Calculated properties

tetragonal magnesium vanadium oxide (Mg4VO5) in #87 / PBEsol (remark: not the ground state; without LO-TO splitting) / highest zone-center phonon frequency: 538 cm-1
tetragonal Ta2WRu2 intermetallic in #107 / PET-OMat-S (machine-learned potential) (remark: doubtful: the cell is unstable against strain in DFT) / elastic constant C44: 75.09 GPa / Poisson's ratio (Hill average): 0.390
Sc2S in I4/mmm / r²SCAN / lowest optical phonon at the zone centre (negative if imaginary): 134.0 cm⁻¹
cubic Al8AsN7 in #216 / PBEsol / calculated band gap: 0.00 eV
monoclinic ScGe2SbS5 in #8 / HSE06 / calculated smallest direct gap: 1.748 eV
monoclinic potassium lithium magnesium oxide (KLiMgO2) in #12 / vdW-DF-cx / calculated smallest direct gap: 3.695 eV
tetragonal Ta2Mo3IrAl2 intermetallic in #99 / HSE06 / calculated band gap: 0.00 eV
hexagonal ordered Si0.5Sn0.5 in #187, +2% biaxial strain in the (0001) plane, other dimensions held / HSE06 / calculated band gap: 0.43 eV
defect stannite zinc indium selenide / HSE06 / calculated band gap: 1.79 eV; vs measured: ZnIn2Se4 (I-42m): band gap 2.0 eV (film, 295 K, optical absorption)
tetragonal Sn2SiGeO8 in #119 / r2SCAN+D3(BJ)-ATM / hole mass (harmonic mean over directions): 2.723 m_e
tetragonal BaHgAsH in #129, -0.5% biaxial strain in the (001) plane / HSE06 (remark: doubtful: it relaxed to a cell whose proportions differ from the given one's by over 8%; without LO-TO splitting) / highest zone-center phonon frequency: 770 cm-1
tetragonal ordered AuBr0.5I0.5 in #113, -0.5% uniaxial strain along [110] / GW (G₀W₀@HSE06) / calculated band gap: 2.53 eV
HfGaAl in Pmma / PET-MAD-S 1.6 (machine-learned potential) / formation energy: -0.41 eV/atom
In7PAs6 in R3m, -1% uniaxial strain along [11-20] / r2SCAN+D3(BJ)-ATM / calculated band gap: 0.15 eV
rhombohedral Na6B2AsP3 in #146 / MACE-MPA-0 (machine-learned potential) (remark: without LO-TO splitting) / highest zone-center phonon frequency: 1099 cm-1
rhombohedral bismuth scandium aluminum oxide (Bi2ScAlO6) in #146, +1.5% biaxial strain in the (0001) plane / PBEsol (remark: without LO-TO splitting) / highest zone-center phonon frequency: 670 cm-1
CsGeBr3 in Pnma / r2SCAN+rVV10+SOC / formation energy: -1.39 eV/atom
rhombohedral LaFClI in #160, +1.5% biaxial strain in the (0001) plane / HSE06+D3 / strain normal to the (0001) plane: -0.967 %
CaLaZnNbO6 in P1 / HSE06 / volume: 12.4 Å³/atom
monoclinic Cs2Cd2SPo2 in #12, +2% uniaxial strain along [001] / HSE06 / volume: 40.6 Å³/atom
rhombohedral tin mercury zinc sulfide (SnHg3ZnS5) in #160 / r²SCAN / volume: 25.9 Å³/atom
orthorhombic trisilver arsenide in #59 / PBEsol+D3(BJ) / density of states within about 0.2 eV of the Fermi level: 0.262 states/eV per atom
hexagonal BaPdIn intermetallic in #187 / HSE06 / density of states within about 0.2 eV of the Fermi level: 0.721 states/eV per atom / mean Fermi velocity: 5.067 10⁵ m/s / elastic constant C11: 58.70 GPa / elastic constant C12: 64.93 GPa / elastic constant C13: 25.66 GPa / elastic constant C33: 40.94 GPa
rhombohedral Cu3AsSe3S in #160, at 1 GPa / PBEsol (remark: without LO-TO splitting) / highest zone-center phonon frequency: 317 cm-1